Computed values

DFT (LDA) gives SrLa3 (space group Pm-3m) a volume per atom of 35 Å³ per atom.
PET-OMAD-S (machine-learned potential) predicts that LiAg2Ge (space group Fm-3m) has a volume per atom of 16 Å³ per atom. Experimentally, it has a volume of 15.82 Å³/atom (diffraction).
DFT (PBE) gives zincite (zinc(II) oxide) ((0001)-plane biaxial strain: +3.6%) a volume per atom of 13 Å³ per atom. Experiment gives unstrained ZnO (P63mc) a volume of 11.80 Å³/atom (diffraction).
SCAN predicts that PbSn2 (space group Fm-3m) has a volume per atom of 34 Å³ per atom.